{"compound": "SnPt2SSe5", "space_group": "#156", "method": "rev-vdW-DF2", "density of states within about 0.2 eV of the Fermi energy [states/eV per atom]": 0.121}
{"compound": "MgCdNi4Ga2", "space_group": "#65", "system": "in the unit cell of MgCdPt4Ga2", "method": "HSE03", "density of states within about 0.2 eV of the Fermi energy [states/eV per atom]": 0.415}
{"compound": "Ba2PtNiO6", "space_group": "R-3", "system": "on the lattice of Sr2PtNiO6", "method": "r2SCAN meta-GGA", "remark": "doubtful", "density of states within about 0.2 eV of the Fermi energy [states/eV per atom]": 0.931, "spin polarisation of the electronic states near the Fermi level [%]": 13.48, "maximum local spin moment [μB]": 1.603}
{"compound": "hexagonal zirconium monoxide", "space_group": "#189", "system": "under 20 GPa", "method": "WC", "density of states within about 0.2 eV of the Fermi energy [states/eV per atom]": 0.038}
{"compound": "LaMnP2", "space_group": "#166", "method": "GGA-PBEsol", "density of states within about 0.2 eV of the Fermi energy [states/eV per atom]": 0.725, "mean carrier speed at the Fermi energy [10⁵ m/s]": 2.219, "spin polarisation of the electronic states near the Fermi level [%]": -89.75, "maximum local spin moment [μB]": 2.082}
{"compound": "Ni2AuAgSb4", "space_group": "#10", "method": "WC", "density of states within about 0.2 eV of the Fermi energy [states/eV per atom]": 0.382}
{"compound": "lanthanum antimonide", "space_group": "#123", "method": "vdW-DF", "remark": "doubtful", "density of states within about 0.2 eV of the Fermi energy [states/eV per atom]": 0.448, "mean carrier speed at the Fermi energy [10⁵ m/s]": 3.545}
{"compound": "Sr2NiO2ClI", "space_group": "#107", "method": "DFT-LDA", "density of states within about 0.2 eV of the Fermi energy [states/eV per atom]": 0.553, "spin polarisation of the electronic states near the Fermi level [%]": -65.91, "maximum local spin moment [μB]": 0.623}
{"compound": "MgTaPt2", "space_group": "#225", "method": "HSEsol", "density of states within about 0.2 eV of the Fermi energy [states/eV per atom]": 0.521, "mean carrier speed at the Fermi energy [10⁵ m/s]": 6.213}
{"compound": "Ni2AgSn", "space_group": "Ama2", "system": "at 6 GPa", "method": "TM", "density of states within about 0.2 eV of the Fermi energy [states/eV per atom]": 0.609}
{"compound": "Ta5Au", "space_group": "#12", "method": "GGA-PBEsol", "density of states within about 0.2 eV of the Fermi energy [states/eV per atom]": 0.791}
{"compound": "NbTi2SSe5", "space_group": "P3m1", "system": "+2% biaxial strain in the (0001) plane", "method": "r²SCAN+rVV10", "density of states within about 0.2 eV of the Fermi energy [states/eV per atom]": 0.441, "elastic strain energy [meV atom⁻¹]": 7.575, "avg. in-plane stress (+ = tension) [GPa]": 2.920}
{"compound": "InGa4N4Sb", "space_group": "Cm", "method": "GGA-PBEsol", "remark": "doubtful", "density of states within about 0.2 eV of the Fermi energy [states/eV per atom]": 0.153}
{"compound": "WAl5", "space_group": "#155", "method": "rev-vdW-DF2", "density of states within about 0.2 eV of the Fermi energy [states/eV per atom]": 0.258}
{"compound": "Heusler NbCo2Al", "system": "uniaxial strain ∥ [001]: -0.5%", "method": "GGA-PBEsol", "density of states within about 0.2 eV of the Fermi energy [states/eV per atom]": 0.395, "mean carrier speed at the Fermi energy [10⁵ m/s]": 2.896, "spin polarisation of the electronic states near the Fermi level [%]": 38.79, "maximum local spin moment [μB]": 1.028, "elastic strain energy [meV atom⁻¹]": 0.216, "uniaxial normal stress (compression negative) [GPa]": -1.002, "experiment": "unstrained NbCo2Al (Fm-3m): ordered moment = 0.67 μB (for Co)"}
{"compound": "WRu3", "space_group": "#44", "system": "uniaxial strain ∥ [001]: -4.5%", "method": "SCAN", "density of states within about 0.2 eV of the Fermi energy [states/eV per atom]": 0.750, "mean carrier speed at the Fermi energy [10⁵ m/s]": 5.006}
{"compound": "Zn2InSb2", "space_group": "#139", "method": "HSE06 hybrid DFT", "density of states within about 0.2 eV of the Fermi energy [states/eV per atom]": 0.270}
{"compound": "Co5PtCu", "space_group": "#107", "system": "[110]–[001] shear strain: +1.5%", "method": "HSE12", "remark": "doubtful: the cells may be in different spin or electronic states, so their differences needn't come from the stated change", "density of states within about 0.2 eV of the Fermi energy [states/eV per atom]": 0.254, "spin polarisation of the electronic states near the Fermi level [%]": -19.50, "maximum local spin moment [μB]": 2.315}
{"compound": "calcium disilicide", "space_group": "#141", "method": "v2-sregTM", "density of states within about 0.2 eV of the Fermi energy [states/eV per atom]": 0.254}
{"compound": "AuSn4InSb4", "space_group": "#3", "system": "under 1.5 GPa", "method": "MGGAC", "density of states within about 0.2 eV of the Fermi energy [states/eV per atom]": 0.453}
{"compound": "CoIn", "space_group": "#221", "method": "r2SCAN meta-GGA", "density of states within about 0.2 eV of the Fermi energy [states/eV per atom]": 0.607, "mean carrier speed at the Fermi energy [10⁵ m/s]": 5.165, "spin polarisation of the electronic states near the Fermi level [%]": -30.52, "G_Hill [GPa]": 65.94, "E_Hill [GPa]": 168.4, "elastic stiffness coefficient c11 [GPa]": 185.7}
{"compound": "HfW2CrN2", "space_group": "P4mm", "method": "DFT-LDA", "density of states within about 0.2 eV of the Fermi energy [states/eV per atom]": 0.355}
{"compound": "MnNbS4", "space_group": "#10", "method": "DFT-LDA", "remark": "doubtful: it relaxed to a cell whose proportions differ from the given one's by over 8%", "density of states within about 0.2 eV of the Fermi energy [states/eV per atom]": 0.483, "spin polarisation of the electronic states near the Fermi level [%]": -32.15, "maximum local spin moment [μB]": 1.757}
{"compound": "Ti3SbO2", "space_group": "#164", "system": "under 3 GPa", "method": "SOGGA11", "density of states within about 0.2 eV of the Fermi energy [states/eV per atom]": 0.899}